We ran DFT (r2SCAN) on hexagonal MnPtGa (space group P63/mmc) (remark: doubtful: it includes the strain energy of another functional's geometry) and found that its formation energy is -0.67 eV per atom.

When monoclinic SiGe (space group No. 12) (-0.75% biaxial strain in the (100) plane) is calculated with PBE0@PBE, the calculated smallest valence-to-conduction band gap at the same k-point is 1.900 eV.

When monoclinic Pd$_{2}$Ni$_{2}$AuIn$_{5}$ (space group No. 6) (+2% biaxial strain in the (001) plane, other dimensions held) is calculated with DFT-PBEsol, the mean biaxial stress (tension positive) is 4.659 GPa.

We ran DFT-PBEsol on GaSb (space group Pa-3) and found that its density of states N(E) averaged over approximately E$_{F}$ ± 0.4 eV is 0.185 states/eV per atom and its total energy with respect to the R-3m structure is -194.0 meV/atom.

When 3C-silicon carbide (space group No. 216) is calculated with non-SCC DFTB (tight binding), the total energy with respect to the P63mc structure is -5.37 meV/atom.

We ran DFT-PBE on tetragonal ScNi$_{2}$Si$_{3}$ (space group No. 139) and found that its largest atomic spin magnetic moment is 0.000 μ_B.

We ran MACE-MPA-0+D3(BJ) (machine-learned potential) on cubic BaCaHfTiO$_{6}$ (space group No. 216) and found that its lowest q = 0 optical phonon frequency ν$_{opt}$ (minus sign if imaginary) is -163.2 cm-1.

Experimentally, HfSiO4 (I41/amd) has a volume of 10.73 Å³/atom (diffraction). We ran DFT-PBE on HfSiO4 (space group P-3m1) and found that its mean atomic volume is 22.7 Å³/atom.

We ran DFT-PBE on trigonal Zn$_{2}$SSe (space group No. 156) (+2% uniaxial strain along [11-20]) and found that its calculated electronic band gap is 1.31 eV.

When trigonal TiTaC (space group No. 156) (on the lattice of TiMoC) is calculated with DFT-PBEsol, the mean distance to the closest neighbouring atom is 2.102 Å and the average nearest-neighbor distance at the 3-coordinate Ta site is 2.141 Å.

We ran PBE+D3(BJ) on rhombohedral GaAlAsSb (space group No. 160) and found that its mean atomic volume is 26.0 Å³/atom.

We ran DFT-PBEsol on rhombohedral Al$_{2}$PAs (space group No. 160) (+4.5% biaxial strain in the (0001) plane, other dimensions held) and found that its calculated smallest valence-to-conduction band gap at the same k-point is 1.442 eV.

Measurements on CO2 (Pa-3) at ambient pressure find a volume of 14.82 Å³/atom (150 K, diffraction). We ran PET-OMAD-S+D3(BJ) (machine-learned potential) on tetragonal carbon dioxide (space group No. 136) (at 9 GPa) and found that its mean atomic volume is 7.7 Å³/atom.

In experiments on unstrained GaAs (cubic, F-43m), the band gap is 1.4 eV (298 K). We ran DFT-PBE on wurtzite gallium arsenide (-2.4% biaxial strain in the (0001) plane) and found that its calculated smallest valence-to-conduction band gap at the same k-point is 0.300 eV.

We ran PET-OMAD-S (machine-learned potential) on monoclinic In$_{4}$S$_{3}$Te$_{3}$ (space group No. 12) (remark: doubtful: it includes the strain energy of another functional's geometry) and found that its formation energy is -0.34 eV per atom.

We ran PET-OMat-S (machine-learned potential) on trigonal GaAlN$_{2}$ (space group No. 156) (P3m1 order with 33% unlike pairs) and found that its mean atomic volume is 11.2 Å³/atom.